crystal & space group & case & measured & theory & average volume per atom [Å^3/atom] \\
\hline
CdZnSn$_2$O$_6$ & R3 & - & - & MACE-MPA-0 (machine-learned potential) & 12.7 \\
GeCr$_2$SiTe$_6$ & R3 & - & - & rVV10 & 28.7 \\
La$_4$YLuO$_9$ & Cm & (100) biaxial strain, ε = +0.5% & - & MACE-MPA-0 (machine-learned potential) & 15.7 \\
Co$_4$GeSi$_3$ & R3 & at p = 16 GPa & - & GFN1-xTB (tight binding) & 10.8 \\
AgNiP & Pnma & - & - & PET-OMat-S (machine-learned potential) & 14.1 \\
A15 Ta$_3$Ge & Pm-3n & - & - & GGA-PBEsol & 16.8 \\
CaMgMn$_2$Bi$_4$ & Pmm2 & at p = 6 GPa & - & LDA & 22.2 \\
FeS & P63mc & - & FeS (P-62c): volume 15.09 Å³/atom (diffraction) & PET-OMat-S (machine-learned potential) & 16.4 \\
Ga$_2$PN & P-4m2 & - & - & r²SCAN+rVV10 & 15.3 \\
Ga$_4$N$_3$As & P3m1 & uniaxially strained by -1.5% along [1-100] & - & GFN1-xTB (tight binding) & 15.5 \\
FePt (iron platinum) & R-3m & alternating spin-up and spin-down (0001) planes & FePt (P4/mmm): volume 13.80 Å³/atom (diffraction) & GGA-PBEsol & 13.4 \\
Sn$_5$Si$_7$ & Cm & (001) biaxial strain, ε = +1% & - & r²SCAN & 26.1 \\
monoclinic silver orthovanadate & - & (001) biaxial strain, ε = +1.5% & unstrained Ag3VO4 (C2/c): volume 14.58 Å³/atom (100 K, diffraction) & GGA-PBE & 15.2 \\
MgCdSTe & P3m1 & +3% biaxial strain in the (0001) plane & - & PET-OMAD-S (machine-learned potential) & 29.4 \\
CsK3Cl4 & Pm-3m & -1.6% biaxial strain in the (001) plane & - & GGA-PBE & 35.2 \\
PdNiSi$_2$ & Pmc2$_1$ & (100) biaxial strain, ε = -2% & - & GGA-PBE & 13.4 \\
B3PAs2 & Imm2 & +0.8% biaxial strain in the (100) plane & - & rev-vdW-DF2 & 13.4 \\
WMo$_6$CrN$_8$ & Pm & (001) biaxial strain, ε = -1% & - & PET-OMat-S (machine-learned potential) & 9.7 \\
Ag$_3$In$_4$Bi & Pm & - & - & PET-OMat-S (machine-learned potential) & 24.5 \\
GeSc2Te4 & I-4m2 & - & - & PW91 & 29.5 \\
Rb$_2$ZnPtCl$_6$ & P-3m1 & - & - & GGA-PBEsol & 25.0 \\
HfZr3Se8 & C2/m & +1.2% uniaxial strain along [100] & - & PET-OMat-S (machine-learned potential) & 26.6 \\
LiCuIn$_2$ & F-43m & - & - & GGA-PBEsol & 18.1 \\
LiAsBr$_4$ & C2/m & - & - & LDA & 24.5 \\
double perovskite strontium magnesium tungstate & I4/m & uniaxially strained by +1% along [001] & - & r²SCAN & 12.4 \\
α-copper indium diselenide & - & (100) biaxial strain, ε = +2.4% & unstrained CuInSe2 (I-42d): volume 24.24 Å³/atom (diffraction) & LDA & 24.3 \\
beta-Cu2P2O7 & C2/m & - & volume 10.91 Å³/atom (diffraction) & MACE-MPA-0 (machine-learned potential) & 11.8 \\
B2 MnPd & - & uniaxially strained by -2% along [001] & unstrained MnPd (Pm-3m): volume 15.63 Å³/atom (diffraction) & GGA-PBEsol & 14.3 \\
ScInGaN$_3$ & P3m1 & - & - & LDA & 10.9 \\
VNbSi$_2$ & Pmmm & - & - & MACE-MPA-0 (machine-learned potential) & 14.5 \\
ScNbO$_4$ (scandium niobate) & Cmmm & uniaxially strained by -0.75% along [100] & - & GGA-PBE & 12.0 \\
Pb3Zr2O7 & I4/mmm & at 6 GPa & - & revPBE & 15.1 \\